{"formula": "wurtzite HgTe", "xc": "DFT-PBEsol", "wavenumber of the lowest-lying optical phonon at the Brillouin zone centre (negative if imaginary) [cm-1]": 17.52}
{"formula": "ZnSnN2", "sg": "P-6m2", "case": "[1-100] axis strained uniaxially by +1%", "xc": "PET-MAD-S 1.6 (machine-learned potential)", "energy relative to the unstrained structure [meV/atom]": 0.477, "applied uniaxial stress (σ > 0 for tension) [GPa]": 1.323}
{"formula": "RhCo", "sg": "Fd-3m", "xc": "DFT (LDA)", "D(E) averaged from about 0.4 eV below to about 0.4 eV above E_F [states/eV per atom]": 1.485, "spin polarization near the Fermi level [%]": -11.78, "highest spin magnetic moment among all atomic sites [μB]": 1.574}
{"formula": "3C-SiC", "case": "[001] axis strained uniaxially by -1.5%", "xc": "PET-OMAD-S (machine-learned potential)", "remark": "without LO-TO splitting", "maximum zone-center phonon frequency (no LO-TO splitting) [cm-1]": 790, "experiment": "unstrained SiC (3C (zinc blende), F-43m): highest zone-centre phonon 797.5 cm⁻¹ (292 K, FTIR reflectance)"}
{"formula": "Cd2HgTe3", "sg": "P3m1", "xc": "Stillinger-Weber (force field)", "mean atomic volume [Å^3/atom]": 33.9}
{"formula": "Ti4VCrC4", "sg": "C2/m", "case": "(001) plane strained biaxially by -3.6%, remaining dimensions unchanged", "xc": "SevenNet-0 (machine-learned potential)", "energy relative to the unstrained structure [meV/atom]": 38.75, "mean in-plane normal stress in the tension-positive convention [GPa]": -15.89}
{"formula": "MoTe2", "case": "2D sheet", "xc": "HSE06@PBE", "theoretical band gap [eV]": 1.67}
{"formula": "NaFeAs", "sg": "P4/nmm", "case": "-3% biaxial strain in the (001) plane", "xc": "DFT-PBE", "highest spin magnetic moment among all atomic sites [μB]": 1.626, "energy relative to the unstrained structure [meV/atom]": 10.02, "mean in-plane normal stress in the tension-positive convention [GPa]": -3.066, "experiment": "unstrained NaFeAs (P4/nmm): ordered moment 0.17 μB (for Fe)"}
{"formula": "ordered Si0.5Sn0.5", "sg": "P63/mmc", "xc": "PET-OMAD-S (machine-learned potential)", "formation enthalpy [eV per atom]": 0.32}
{"formula": "Li2PbSrH6", "sg": "P4/mmm", "xc": "rSCAN", "theoretical minimum direct band gap [eV]": 2.798}
{"formula": "La3CeO4", "sg": "Amm2", "case": "at 15 GPa", "xc": "DFT-PBE", "a [Å]": 3.790, "lattice parameter b [Å]": 7.572, "c [Å]": 10.80, "theoretical density [g/cm³]": 6.653, "average nearest-neighbour interatomic distance [Å]": 2.283}
{"formula": "Fe4Co2PtNi", "sg": "C2/m", "xc": "DFT-PBE", "formation enthalpy [eV per atom]": -0.05}
{"formula": "Ga5BN4Sb2", "sg": "P3m1", "xc": "DFT-PBEsol", "formation enthalpy [eV per atom]": -0.21}
{"formula": "Cu2AgF4", "sg": "Cmmm", "xc": "DFT (r2SCAN)", "remark": "doubtful: it includes the strain energy of another functional's geometry", "formation enthalpy [eV per atom]": -1.34}
{"formula": "inverse perovskite Lu3InN", "xc": "CHGNet 0.3.0 (machine-learned potential)", "mean atomic volume [Å^3/atom]": 20.6, "experiment": "volume 20.39 Å³/atom (diffraction)"}
{"formula": "SC16 AlAs", "xc": "DFT (r2SCAN)", "Voigt–Reuss–Hill shear modulus [GPa]": 50.77, "VRH Young's modulus [GPa]": 123.8, "second-order elastic constant C11 [GPa]": 138.6, "second-order elastic constant C12 [GPa]": 41.15, "second-order elastic constant C44 [GPa]": 52.18, "experiment": "AlAs (F-43m): shear modulus 42.4 GPa, Young's modulus 116 GPa"}
{"formula": "PbSi4CGe4", "sg": "Imm2", "case": "under biaxial strain of +3% in the (001) plane", "xc": "DFT-PBE", "D(E) averaged from about 0.2 eV below to about 0.2 eV above E_F [states/eV per atom]": 0.104, "energy relative to the unstrained structure [meV/atom]": 14.68, "mean in-plane normal stress in the tension-positive convention [GPa]": 3.627}
{"formula": "rock-salt VC", "sg": "Fm-3m", "xc": "DFT-PBEsol", "mean atomic volume [Å^3/atom]": 8.8, "experiment": "volume 9.14 Å³/atom (diffraction)"}
{"formula": "InSbSe2Te", "case": "sheet, on the lattice of BiSbSe2Te", "xc": "PBE0@PBE", "remark": "doubtful", "ionization potential [eV]": 6.20}
{"formula": "PbGeSiO6", "sg": "P2", "xc": "r2SCAN0", "theoretical minimum direct band gap [eV]": 4.089}
{"formula": "K2TaNbO6", "sg": "P4/mmm", "case": "under biaxial strain of +1% in the (110) plane", "xc": "PET-MAD-S 1.6 (machine-learned potential)", "energy relative to the unstrained structure [meV/atom]": 2.705, "mean in-plane normal stress in the tension-positive convention [GPa]": 3.355}
{"formula": "SnPbTe2", "sg": "R-3m", "xc": "HSE03", "theoretical minimum direct band gap [eV]": 0.499}
{"formula": "BaSrZr2O6", "sg": "Amm2", "case": "[001] axis strained uniaxially by +1.2%", "xc": "DFT-PBEsol", "remark": "doubtful", "hole effective mass (harmonic mean over directions) [m_0]": 1.367}
{"formula": "ordered Ge0.3Si0.7", "sg": "R3m", "xc": "MACE-MPA-0 (machine-learned potential)", "remark": "without LO-TO splitting", "maximum zone-center phonon frequency (no LO-TO splitting) [cm-1]": 416, "experiment": "Ge0.3Si0.7 (alloy, Fd-3m): highest zone-centre phonon 499 cm⁻¹ (film, Raman)"}
{"formula": "NaCuO2", "sg": "Cmcm", "xc": "PBE+D3", "remark": "doubtful: it includes the strain energy of another functional's geometry", "formation enthalpy [eV per atom]": -0.98}
{"formula": "AuTe2I", "sg": "Pmma", "xc": "DFT (r2SCAN)", "remark": "doubtful", "D(E) averaged from about 0.2 eV below to about 0.2 eV above E_F [states/eV per atom]": 0.094}
{"formula": "Mg2SnSiN4", "sg": "C2", "xc": "SevenNet-l3i5 (machine-learned potential)", "B_0 [GPa]": 141}
{"formula": "ordered Mg0.5Cd0.5Te", "sg": "P4/mmm", "case": "[001] axis strained uniaxially by -1.5%", "xc": "DFT-PBE", "D(E) averaged from about 0.2 eV below to about 0.2 eV above E_F [states/eV per atom]": 0.249, "mean magnitude of the group velocity on the Fermi surface [10⁵ m/s]": 4.173, "energy relative to the unstrained structure [meV/atom]": 1.183, "applied uniaxial stress (σ > 0 for tension) [GPa]": -0.998}
{"formula": "TiPBr", "sg": "P3m1", "case": "-0.5% biaxial strain in the (0001) plane", "xc": "PBE+D3(BJ)", "remark": "without LO-TO splitting", "maximum zone-center phonon frequency (no LO-TO splitting) [cm-1]": 393}
{"formula": "HfZr6CN6", "sg": "Cm", "case": "under biaxial strain of -1.5% in the (100) plane", "xc": "DFT (LDA)", "D(E) averaged from about 0.4 eV below to about 0.4 eV above E_F [states/eV per atom]": 0.290, "mean in-plane normal stress in the tension-positive convention [GPa]": -9.786}
{"formula": "ScGaAl2O6", "sg": "R32", "case": "R32 chemical order, 25% hetero-pairs", "xc": "SevenNet-l3i5 (machine-learned potential)", "formation enthalpy [eV per atom]": -2.79}
{"formula": "CuPt-ordered In0.5Ga0.5Sb", "xc": "DFT-PBE", "remark": "without LO-TO splitting", "maximum zone-center phonon frequency (no LO-TO splitting) [cm-1]": 196}